Computed values

crystal & symmetry & case & theory & calculated band gap [eV] & experimental value \\
\hline
Ge$_5$STe$_4$ & Imm2, no. 44 & - & LDA & 0.38 & - \\
Li$_2$Ta$_2$SeTe$_3$ & P3m1, no. 156 & at p = 4 GPa & HSE06 & 0.93 & - \\
Na$_3$PS$_4$ & Pmn2$_1$, no. 31 & - & HSE06 & 4.05 & Na3PS4 (P-421c): band gap = 4.05 eV (powder, UV-vis diffuse reflectance) \\
HfSnO$_4$ & P$\bar{4}$m2, no. 115 & at p = 9 GPa & MS2 & 2.37 & - \\